DFT (PBEsol) gives Al3BAs3Sb [P3m1] (on the lattice of Al3BP3Sb) a lowest optical phonon at the zone centre (negative if imaginary) of 19.25 cm⁻¹.
LDA+U gives Au₂CdSiTe₄ [I-42m, #121] a volume of 29.5 Å³ per atom.
SCAN+rVV10 gives MgPt₂Ti [P4/mmm, #123] a computed band gap of 0.00 eV.
DFT (PBEsol) gives CaCuC2 [Amm2] a lowest optical phonon at the zone centre (negative if imaginary) of 202.3 cm⁻¹, an electron-phonon coupling constant λ of 0.515 and an electrons' mean free path at 300 K of 4.968 nm.
DFT (PBEsol) predicts that ordered PbSe₀.₇₅Te₀.₂₅ [Cmmm, #65] (remark: doubtful: the gap is so narrow that the bands may be crossed or inverted) has a computed smallest direct gap of 0.058 eV.
DFT (PBEsol) gives K2BaMo2O8 [R-3m] (-1% uniaxial strain along [1-100]) a lowest optical phonon at the zone centre (negative if imaginary) of -39.84 cm⁻¹, a mean electronic relative permittivity of 3.137 and a long-wavelength refractive index (mean over directions) of 1.771.
r2SCAN meta-GGA predicts that GeMg₄S₂Se₃ [Cm, #8] has an electron effective mass of 0.14 electron masses.
HSE06 hybrid DFT predicts that ordered CaS₀.₅Se₀.₅ [R-3m, #166] ((0001) plane strained biaxially by +1.5%, remaining dimensions unchanged) has a computed smallest direct gap of 4.076 eV.
DFT-LDA predicts that BiInO₂Y₆ [Fm-3m, #225] (+0.5% [110] uniaxial strain) has a volume of 20.8 Å³ per atom.
DFT (PBEsol) predicts that BaLaMg₂ [P4/mmm, #123] (remark: without LO-TO splitting) has a highest zone-center phonon of 187 cm⁻¹.
DFT (PBEsol) predicts that MoTa₄Ti [C2/m, #12] has a bulk modulus of 198 GPa.
PET-OMat-S+D3(BJ) (machine-learned potential) gives Al₆InSb₇ [R3m, #160] a volume of 29.9 Å³ per atom.
HSE06 hybrid DFT gives HfLi₂Se₅Sr₂ [C2/m, #12] (-1% (001) biaxial strain) a computed smallest direct gap of 1.848 eV, an energy relative to the unstrained cell of 1.474 meV/atom and a mean in-plane stress, positive in tension of -0.976 GPa.
PET-OMat-S (machine-learned potential) predicts that ordered Ti₂BiSb₂.₅As₀.₅ [Amm2, #38] (+1.2% (010) biaxial strain) has an energy relative to the unstrained cell of 3.915 meV/atom and a mean in-plane stress, positive in tension of 2.172 GPa.
DFT (PBEsol) gives HfO₂ [Pca2₁, #29] (sheared by +2.4% between the [100] and [010] axes) (remark: without LO-TO splitting) a highest zone-center phonon of 727 cm⁻¹. In the lab, unstrained HfO2 (P21/c) shows a highest zone-centre phonon of 773 cm⁻¹ (Raman scattering).
DFT (PBEsol) gives Lu2Se3 [P21/m] an energy relative to the R-3c structure of 15.83 meV/atom.